Relaxed structures from a DFT study of Fe on Mg's site in MgAl2O4 (Fd-3m)

They can include metastable forms and reference structures, such as a clean host or a free molecule. Learned potentials proposed many of the starting structures, and made any amorphous part.

A periodic cell (Al24FeMg11O48, charge +4, net moment 2 μB), relaxed in HSE06:
84
Lattice="-8.0847 -4.0424 4.0424 -4.0424 4.0424 8.0847 -4.0424 8.0847 -4.0424" pbc="T T T"
Al -4.025 6.021 -2.025
O -5.937 6.167 -1.888
O -10.023 3.95 -0.077
Al -8.031 3.96 -0.085
O -4.118 6.169 -0.136
O -5.939 7.956 -0.117
Al -2.043 1.919 0.027
Al -5.988 6.041 0.005
O -3.925 1.898 0.128
O -6.164 4.149 0.094
O -8.006 5.883 0.178
Mg -7.083 0.998 1.02
Fe -11.104 5.04 1.019
Mg -7.069 9.125 0.976
O -8.008 4.249 1.839
O -3.934 0.1 1.932
O -10.196 1.851 1.888
O -2.125 1.905 1.919
O -6.163 5.962 1.898
Al -2.052 -0.019 2.029
Al -4.053 2.023 2.026
Al -6 4.059 2
O -5.991 2.166 2.119
O -12.189 3.944 2.097
O -4.151 3.937 2.133
O -10.036 6.18 2.147
Al -8.025 6.154 2.076
O -8.207 7.985 2.105
O -8.248 -0.114 2.191
Mg -5.085 -1.004 3.002
Mg -9.103 2.973 3.018
Mg -5 7.064 2.99
O -4.184 2.149 3.924
O -5.995 3.966 3.907
O -8.259 6.218 3.937
O -9.964 8.195 3.875
O -8.144 -1.966 3.97
Al -6.072 2.061 4.018
Al -4.049 4.051 4.044
Al -10.107 5.88 4.046
Al -8.039 8.111 4.016
Al -8.013 0.015 4.055
O -6.16 0.112 4.132
Al -12.125 4.025 4.057
O -10.207 4.085 4.133
O -11.98 5.957 4.122
O -6.164 8.175 4.065
O -9.92 -0.198 4.179
O -7.967 1.906 4.151
O -7.972 9.983 4.156
Mg -11.152 1.064 5.117
Mg -7.083 5.068 5.082
Mg -11.188 9.171 5.106
O -7.968 0.108 5.942
O -11.999 4.164 5.928
O -10.21 5.975 5.905
Al -6.041 8.052 5.873
O -7.928 8.166 5.939
Al -6.062 0.031 5.981
O -6.186 1.906 5.966
O -3.954 4.154 5.955
Al -12.13 6.056 6.031
Al -8.102 2.039 6.076
Al -10.1 4.027 6.091
O -9.998 2.139 6.185
O -8.203 3.944 6.179
O -14.041 6.194 6.167
O -5.96 6.218 6.238
O -12.257 7.972 6.167
Mg -9.101 -0.996 7.079
Mg -5.056 3.027 7.074
Mg -9.073 7.046 7.07
O -8.216 2.14 7.974
O -10.012 3.938 7.983
Al -14.143 6.053 8.042
O -12.248 6.165 7.966
Al -10.117 2.022 8.087
Al -8.108 4.035 8.091
O -10.23 0.114 8.186
O -12.034 1.923 8.213
O -6.175 4.117 8.216
O -10.228 1.904 10.007
Al -10.133 0 10.057
Al -12.117 1.992 10.098

A periodic cell (Al24FeMg11O48, charge +3, net moment 3 μB), relaxed in HSE06 with forces of up to 0.20 eV/Å left:
84
Lattice="-8.0847 -4.0424 4.0424 -4.0424 4.0424 8.0847 -4.0424 8.0847 -4.0424" pbc="T T T"
Al -4.013 5.939 -2.046
O -5.89 6.208 -1.952
O -4.099 6.225 -0.178
O -5.884 8.003 -0.179
Al -2.112 1.994 0.028
O -10.168 3.952 0.043
Al -7.986 4.058 0.008
Al -6.019 6.077 -0.037
O -3.952 1.896 0.123
O -6.135 4.181 0.088
O -7.956 5.965 0.089
Mg -7.086 1.008 1.035
Fe -11.098 5.041 1.01
Mg -7.074 9.094 0.99
O -3.966 0.105 1.916
O -10.202 1.843 1.919
O -2.129 1.885 1.907
O -7.971 4.188 1.882
O -6.125 5.977 1.865
Al -2.131 0.001 1.998
Al -4.067 2.024 2.027
O -12.05 3.982 1.956
Al -6.026 4.049 2.012
O -10.186 6.136 1.977
Al -7.97 6.066 1.984
O -5.965 2.155 2.123
O -4.136 3.932 2.103
O -8.236 7.923 2.093
O -8.161 -0.184 2.185
Mg -5.087 -1.001 3.032
Mg -9.104 3.06 3.017
Mg -5.023 7.05 3.028
O -4.153 2.138 3.924
O -5.941 3.968 3.909
O -8.256 6.132 3.86
O -10.024 7.929 3.891
O -9.941 -0.178 3.962
Al -6.062 2.067 4.032
Al -4.036 4.033 4.005
Al -8.098 8.033 4.024
O -8.025 -1.98 4.13
Al -8.066 0.104 4.063
O -7.98 1.96 4.143
Al -12.108 4.063 4.142
Al -10.138 6.065 4.138
O -7.973 9.928 4.148
O -6.182 0.147 4.155
O -10.236 4.185 4.152
O -12.034 5.964 4.17
O -6.172 8.116 4.163
Mg -11.088 1.012 5.036
Mg -11.129 9.095 5.049
Mg -7.073 5.052 5.05
O -7.975 0.156 5.947
O -6.175 1.959 5.948
Al -6.086 0.108 6.044
O -12.031 4.177 5.987
O -3.918 4.151 5.951
O -10.252 5.974 5.99
O -7.959 8.112 5.951
Al -8.092 2.069 6.062
Al -10.108 4.05 6.094
Al -12.154 6.077 6.102
Al -6.037 8.021 6.085
O -9.997 2.155 6.158
O -8.211 3.968 6.184
O -5.883 6.112 6.239
O -14.069 6.197 6.223
O -12.296 8.002 6.234
Mg -9.09 -1.004 7.04
Mg -5.042 3.034 7.084
Mg -9.096 7.044 7.098
O -8.198 2.14 7.973
O -10.017 3.931 7.986
O -12.288 6.217 8.018
Al -10.093 2.022 8.057
Al -8.117 4.036 8.086
Al -14.162 5.955 8.105
O -10.208 0.105 8.164
O -11.998 1.895 8.167
O -6.17 4.152 8.211
Al -10.126 -0.005 10.008
O -10.224 1.883 10.002
Al -12.101 1.992 9.998

A periodic cell (Al24FeMg11O48, charge +2, net moment 4 μB), relaxed in HSE06 with forces of up to 0.23 eV/Å left:
84
Lattice="-8.0847 -4.0424 4.0424 -4.0424 4.0424 8.0847 -4.0424 8.0847 -4.0424" pbc="T T T"
Al -4.028 5.987 -2.053
O -5.916 6.19 -1.943
O -4.117 6.224 -0.171
O -5.896 8 -0.168
Al -2.075 2.006 0.018
O -10.047 3.962 0.037
Al -8.017 4.051 0.022
Al -6.038 6.073 -0.029
O -3.945 1.904 0.118
O -6.143 4.17 0.097
O -7.95 5.961 0.091
Mg -7.079 1.002 1.035
Fe -11.118 5.043 1.01
Mg -7.063 9.099 0.997
O -3.95 0.106 1.911
O -10.21 1.874 1.914
O -2.137 1.896 1.908
O -7.955 4.172 1.901
O -6.141 5.973 1.878
Al -2.084 0.001 1.985
Al -4.057 2.023 2.025
O -12.178 3.968 1.958
Al -6.036 4.05 2.02
O -10.036 6.137 1.99
Al -8.024 6.067 1.991
O -5.959 2.146 2.13
O -4.141 3.937 2.118
O -8.206 7.953 2.106
O -8.175 -0.164 2.176
Mg -5.066 -1.005 3.033
Mg -9.092 3.046 3.021
Mg -5.032 7.053 3.035
O -9.976 -0.143 3.946
O -4.151 2.135 3.931
O -5.943 3.952 3.925
O -8.231 6.147 3.887
O -10.015 7.935 3.893
Al -6.064 2.046 4.034
Al -4.04 4.036 4.025
Al -8.086 8.05 4.022
O -8.154 -1.965 4.066
Al -8.083 0.059 4.063
O -6.183 0.128 4.149
O -7.98 1.935 4.15
Al -12.114 4.062 4.111
O -10.233 4.174 4.136
Al -10.118 6.061 4.095
O -7.966 9.953 4.141
O -12.023 5.962 4.151
O -6.166 8.147 4.162
Mg -11.108 1.017 5.035
Mg -11.126 9.089 5.046
Mg -7.074 5.052 5.052
O -7.971 0.127 5.95
O -6.176 1.932 5.948
O -7.968 8.147 5.942
Al -6.068 0.059 6.038
O -3.918 4.149 5.968
O -12.028 4.169 5.971
O -10.237 5.966 5.969
Al -8.091 2.044 6.063
Al -10.107 4.045 6.081
Al -12.136 6.074 6.09
Al -6.052 8.043 6.08
O -10.004 2.144 6.165
O -8.211 3.95 6.175
O -5.915 6.137 6.214
O -14.053 6.201 6.218
O -12.278 7.993 6.223
Mg -9.102 -1.003 7.051
Mg -5.053 3.027 7.079
Mg -9.093 7.056 7.086
O -8.202 2.132 7.973
O -10.012 3.93 7.981
O -12.259 6.195 8.003
Al -10.102 2.022 8.073
Al -8.107 4.039 8.083
Al -14.145 5.987 8.105
O -10.212 0.107 8.183
O -12.006 1.899 8.191
O -6.189 4.148 8.189
Al -10.119 0.003 10.045
O -10.224 1.89 10.014
Al -12.117 1.998 10.057
